GAM gives In3Al2N2P3 (No. 160) (-1% isotropic strain within the (0001) plane) a volume per atom of 19.5 A^3/atom.
MACE-MPA-0 (machine-learned potential) predicts that CrPd5P (No. 123) has a volume per atom of 15.3 A^3/atom.
SOGGA predicts that In5N2As2Sb (No. 160) (+1% uniaxial strain parallel to [0001]) has a volume per atom of 23.5 A^3/atom.
PBEsol predicts that Be4CdTe5 (No. 156) has a volume per atom of 24.3 A^3/atom.
r2SCAN+rVV10 predicts that ordered TaReS1.5Te2.5 (No. 156) (remark: doubtful) has a volume per atom of 23.4 A^3/atom.
PET-OMat-S (machine-learned potential) predicts that Eu3SnZnTe5 (No. 160) has a volume per atom of 32.7 A^3/atom.
SevenNet-l3i5+D3(BJ) (machine-learned potential) gives BaBiLiSSe2 (No. 63) a volume per atom of 25.8 A^3/atom.
PBEsol gives Pb6SSe4Te (No. 156) (-1.2% isotropic strain within the (0001) plane) a volume per atom of 28.4 A^3/atom.
PBEsol predicts that Zr2CoGe (No. 11) (-0.5% isotropic strain within the (010) plane) has a volume per atom of 17.2 A^3/atom.
LDA predicts that iron disilicide (No. 225) has a volume per atom of 12.4 A^3/atom. Experiment gives FeSi2 (P4/mmm) a volume of 12.47 Å³/atom (diffraction).
PBEsol gives InBiSi2O7 (C2) a volume per atom of 12.8 A^3/atom.
r2SCAN predicts that Pb3CdSnTe5 (No. 160) (R3m configuration, 7% heteroatomic pairs) has a volume per atom of 32.9 A^3/atom.